First-principles data

Formula  Space group  Case  Method  Theoretical smallest direct gap [eV]  measured
monoclinic ScInGaBN4  P2/m  -  DFT-r2SCAN  2.078  -
Ga3AlN4  P-43m  +1% uniaxial strain along [111], other dimensions held  DFT-PBEsol  2.221  Ga3AlN4 (alloy, P63mc): band gap 3.95 eV (film, 106 nm, 300 K, spectroscopic ellipsometry)